SnS2 in Fd-3m was studied in LAK (remark: doubtful: it includes the strain energy of another functional's geometry), where its energy of formation equals -0.51 eV per atom. Measurements on SnS2 (P-3m1) find a formation enthalpy of -40 kcal/mol (298 K).
ordered Ta0.5Nb0.5Al3 in C2/m, #12 was studied in rSCAN (remark: doubtful: it includes the strain energy of another functional's geometry), where its energy of formation equals -0.44 eV per atom.
An isolated sheet of PtSSe was studied in PBEsol, where its energy of formation equals -0.37 eV per atom.
rutile germania (under an applied pressure of 6 GPa) was studied in GW (G₀W₀@PBE), where its calculated band gap equals 4.04 eV. In the lab, GeO2 (rutile, P42/mnm) at ambient pressure shows a band gap of 4.68 eV (10 K, optical absorption).
Ti3MoRuCo in P4mm was studied in MACE-MPA-0 (machine-learned potential), where its elastic constant C44 equals 45.53 GPa, its Poisson's ratio (Hill average) equals 0.345, its longitudinal speed of sound in a polycrystal equals 5.844 km/s, its transverse speed of sound in a polycrystal equals 2.845 km/s and its elastic Debye temperature equals 389.8 K.
Within EAM (force field), AlCu in Pm-3m, #221 (in the NiAl lattice) is found to have a bulk modulus of 73 GPa.
HoOs2Pb2 in I4/mmm, #139 (in the HoOs2Sn2 lattice) was studied in r2SCAN+rVV10, where its net moment equals 0.72 μB per atom.
Ca4NSbBr2 in I-4m2 (at 3 GPa) was studied in revPBE+D3(BJ), where its volume equals 24.2 Å³ per atom.